Computed values

When the (010) surface of NbW2Mo2 [Fmmm] (6.7 Å film) is calculated with DFT-PBEsol, the electron work function is 4.8 eV.
We ran DFT-PBE on a neutral aluminum-on-tellurium antisite defect (Al_Te) in rhombohedral ordered In0.5Al0.5Te [R-3m, #166] (28 atoms per supercell, pure elements as reference) and found that its ΔE_f is 1.7 eV.
When a 2D slab of orthorhombic germanium(II) sulfide (2-layer) is calculated with DFT-r2SCAN (remark: doubtful), the electron effective mass is 1.23 m₀.
When Cd2SeS [P4/mmm] is calculated with DFT-PBEsol (remark: doubtful), the density of states within about 0.4 eV of the Fermi energy is 0.113 states/eV per atom.
When a carbon dopant on a nitrogen site (C_N) in delta′-dititanium nitride [I4_1/amd, #141] (1 out of 10) is calculated with DFT-PBE, the density of states within about 0.4 eV of the Fermi energy is 0.503 states/eV per atom.
We ran RPBE on a (101)-oriented surface of cooperite (platinous sulfide) (slab thickness = 12.2 Å) (remark: doubtful: it includes the strain energy of another functional's geometry) and found that its surface energy is 0.6 J/m^2.
We ran PBE+D4 on the zinc blende cadmium(II) selenide(110) surface [F-43m, #216] (slab thickness = 4.3 Å) and found that its VBM depth below vacuum is 5.7 eV. When CdSe (phase not stated) is measured, the ionisation energy is 6.62 eV (single crystal, (110) face, 1x1 surface).
When a bismuth dopant on a titanium site (Bi_Ti) in monoclinic titanium orthosilicate [C2, #5] (1 out of 6) is calculated with DFT-HSE06, the theoretical largest energy gap near the Fermi level is 3.216 eV, the theoretical electronic gap between occupied and empty levels is 1.762 eV, the M_tot per cell is 1 μB and the maximum local spin moment is 0.279 μB.
When the hexagonal Tl3Br2I(11-20) surface [P-6m2, #187] (slab thickness = 4.5 Å) is calculated with DFT-PBEsol, the surface energy is 0.1 J/m^2.
We ran DFT-PBEsol on a neutral silicon-on-germanium antisite defect (Si_Ge) in orthorhombic ordered Si0.5Ge0.5 [Pmna, #53] (biaxial ε_∥ = -3% on (001), 32 atoms/cell) and found that its avg. 1NN radial relaxation around the defect (+ outward, − inward) is -0.040 angstrom and its displacement d_max of the most displaced host atom is 0.042 angstrom.
We ran RPBE on a neutral Ca vacancy in CaPd3O4 [Pm-3n] (32-atom cell) and found that its density of states within about 0.4 eV of the Fermi energy is 0.304 states/eV per atom.
When hexagonal Na3Sb [P63/mmc] is calculated with DFT-r2SCAN, the a-axis lattice constant is 5.326 angstrom and the c-axis lattice parameter is 9.487 angstrom. Experiment gives it a = 5.37 Å (hP8).
When Nb2CN [P4/mmm] is calculated with DFT-PBEsol, the largest normal-mode wavenumber at the simulation cell's Brillouin-zone center is 602.3 cm⁻¹.
We ran DFT-HSE06 on monoclinic Ta2NbVO10 [Pm, #6] (remark: doubtful: it includes the strain energy of another functional's geometry) and found that its mixing enthalpy with respect to P2/m TaNbO5 and P2/m TaVO5 is 17.72 meV/atom.
When titanium aluminium carbide 312 MAX phase is calculated with DFT-PBEsol, the a-axis lattice constant is 3.053 angstrom and the c-axis lattice parameter is 18.51 angstrom. As measured, it has a = 3.075, c = 18.567 Å (312 MAX phase, hexagonal, 300 K, powder XRD).
We ran DFT-PBE on the rhombohedral HfSiC2(11-20) surface [R3m, #160] (slab thickness = 8.3 Å) and found that its surface energy is 1.4 J/m^2.
We ran DFT-PBE on a 2D slab of InGa2Te3 (remark: doubtful: it includes the strain energy of another functional's geometry) and found that its enthalpy of mixing from the two-dimensional end members GaTe and InTe of the same structure type is 7.055 meV/atom.
When a neutral iridium-on-nickel antisite defect (Ir_Ni) (site 3 of 3) in monoclinic Ti4IrNi3Si4 [Pm, #6] (24 atoms per supercell) is calculated with DFT (LDA), the density of states within about 0.4 eV of the Fermi energy is 0.636 states/eV per atom.
When the orthorhombic TaNbW2Si8(010) surface [Cmm2, #35] (slab thickness = 12.0 Å) is calculated with DFT-PBE, the electron work function is 4.4 eV.
When rhombohedral ScZnAlO4 [R3m, #160] is calculated with HSEsol, the theoretical minimum direct band gap is 4.998 eV.
When a manganese dopant on a scandium site (Mn_Sc) in orthorhombic ScZnInO4 [Imma, #74] (1 out of 4) is calculated with DFT-PBE, the ΔE_sub is 4.8 eV.
When the (11-20) surface of B2AsSb [P3m1] (3.6 Å film) is calculated with HSEsol, the theoretical band gap E_g is 1.7 eV.
When the tetragonal NbW4(110) surface [I4/mmm, #139] (slab thickness = 4.5 Å) is calculated with DFT-r2SCAN, the average nearest-neighbour interatomic distance is 2.591 angstrom, the distance between the top and bottom atomic planes of the slab is 2.295 angstrom and the separation of the closest pair of atoms is 2.557 angstrom.
When a (100) film of Mg4ZnO5 (about 9 Å thick ({211} on the underlying cubic axes), with Sn for the outermost Mg) is calculated with HSE06@PBE, the conduction band minimum below the vacuum level is 4.3 eV.